orthorhombic Sn2SiGe3 (Pmm2, No. 25), substitutional N impurity at the Ge site (N_Ge) (next to 2 Ge and 2 Si), 1 in 12
functional: r²SCAN
density of states N(E) averaged over approximately EF ± 0.4 eV: 0.185 states/eV per atom

monoclinic NbW2S5Te (Cm, No. 8), substitutional As impurity at the S site (As_S) (site 2 of 5), 6.67% As
functional: TASK
density of states N(E) averaged over approximately EF ± 0.4 eV: 0.398 states/eV per atom

tetragonal ZrNi2Si2 (I4/mmm, No. 139), substitutional Ti impurity at the Zr site (Ti_Zr), 1 in 5
functional: HSE06
density of states N(E) averaged over approximately EF ± 0.4 eV: 0.414 states/eV per atom

trigonal Zn2Al3 (P-3m1, No. 164), neutral Zn-on-Al antisite (Zn_Al) (next to 6 Al and 6 Zn), 35-atom cell
functional: LDA
density of states N(E) averaged over approximately EF ± 0.4 eV: 0.366 states/eV per atom

Ru3IrCu2Al6 (P4/mmm)
functional: SG4
density of states N(E) averaged over approximately EF ± 0.4 eV: 0.484 states/eV per atom

τ-Co20Al3B6
functional: r²SCAN
density of states N(E) averaged over approximately EF ± 0.4 eV: 0.866 states/eV per atom
spin polarization near the Fermi level: -51.38 %
maximum spin magnetic moment on a single atom: 1.410 μ_B
measured: ordered moment 0.6 μB (for Co, thermomagnetic measurement)

triclinic Sn4GeSi7 (P1, No. 1), substitutional Al impurity at the Sn site (Al_Sn) (site 2 of 4), 1 in 12
functional: r²SCAN
density of states N(E) averaged over approximately EF ± 0.4 eV: 0.061 states/eV per atom

LaZnSi (Cmcm)
functional: r²SCAN+SOC
density of states N(E) averaged over approximately EF ± 0.4 eV: 0.560 states/eV per atom